Al2GaInO6 in No. 8 was studied in PBEsol, where its cell volume per atom equals 10.8 Å3/atom. Within r²SCAN+D3(BJ), Sn3CuO4 in No. 99 (-0.8% biaxial strain in the (001) plane) is found to have a cell volume per atom of 16.2 Å3/atom. Within GFN1-xTB (tight binding), Si5C2Ge3 in No. 119 (+1% biaxial strain in the (001) plane) is found to have a cell volume per atom of 17.7 Å3/atom. Within PET-OMAD-S (machine-learned potential), Ti3HfGe2Si6 in No. 3 (at 12 GPa) is found to have a cell volume per atom of 13.6 Å3/atom. Within PBE, AlCo3YSi in No. 187 is found to have a cell volume per atom of 14.2 Å3/atom. Within PBE, GeSi2O6 in No. 5 (-2% biaxial strain in the (001) plane) is found to have a cell volume per atom of 13.2 Å3/atom. Within PET-MAD-S 1.6 (machine-learned potential), WHfO5 in No. 31 (at 2.5 GPa) is found to have a cell volume per atom of 14.0 Å3/atom. Cr2CuAgSe4 in No. 8 (+1% biaxial strain in the (001) plane) was studied in MACE-MPA-0 (machine-learned potential), where its cell volume per atom equals 21.0 Å3/atom. Ni2Co3Si10 in No. 166 (-3% uniaxial strain along [1-100]) was studied in GFN1-xTB (tight binding), where its cell volume per atom equals 14.0 Å3/atom. When Si (Fd-3m) at ambient pressure is measured, the volume is 20.02 Å³/atom (diffraction). Within CHGNet 0.3.0 (machine-learned potential), elemental silicon (at 3 GPa) is found to have a cell volume per atom of 19.9 Å3/atom. Ni4Pt2RuMn in No. 25 was studied in PET-OMat-S (machine-learned potential), where its cell volume per atom equals 12.8 Å3/atom. ZnNiNBr in No. 160 was studied in PBE+D3(BJ) (remark: not the ground state), where its cell volume per atom equals 13.8 Å3/atom. Ga6P5As in No. 21 was studied in LDA, where its cell volume per atom equals 20.1 Å3/atom. Within PET-OMat-S (machine-learned potential), Sn2Cu3Ni3 in No. 38 is found to have a cell volume per atom of 13.6 Å3/atom. Within PET-OMAD-S (machine-learned potential), HfTi2CN2 in P3m1 is found to have a cell volume per atom of 10.3 Å3/atom. nickel orthogermanate in No. 227 was studied in PBE+U, where its cell volume per atom equals 10.3 Å3/atom. Ga4InP5 in No. 160 (at 1 GPa) was studied in PBEsol, where its cell volume per atom equals 20.9 Å3/atom. Sn2ReMoS8 in No. 156 (-3% biaxial strain in the (0001) plane) was studied in PBE+D3(BJ), where its cell volume per atom equals 18.6 Å3/atom. WMoS2Se2 in Cm (-1.5% biaxial strain in the (100) plane) was studied in PBE+D3(BJ), where its cell volume per atom equals 18.2 Å3/atom. zinc-blende GaBi in F-43m (+0.8% uniaxial strain along [001]) was studied in PBEsol+D3(BJ), where its cell volume per atom equals 30.6 Å3/atom. Within PBE, L12 Ru3Nb (-2.4% biaxial strain in the (001) plane) is found to have a cell volume per atom of 14.5 Å3/atom. In the lab, unstrained WSe2 (P63/mmc) shows a volume of 20.15 Å³/atom (diffraction). Within PET-OMat-S+D3(BJ) (machine-learned potential), 2H-tungsten(IV) selenide (-4.5% uniaxial strain along [0001]) is found to have a cell volume per atom of 19.3 Å3/atom. Within GFN1-xTB (tight binding), AlGa2P3 in No. 21 (+1.5% biaxial strain in the (010) plane) is found to have a cell volume per atom of 22.4 Å3/atom. In experiments on unstrained InP (F-43m), the volume is 25.41 Å³/atom (diffraction). Within GFN1-xTB (tight binding), wurtzite indium monophosphide in No. 186 (+4.5% uniaxial strain along [0001]) is found to have a cell volume per atom of 27.3 Å3/atom.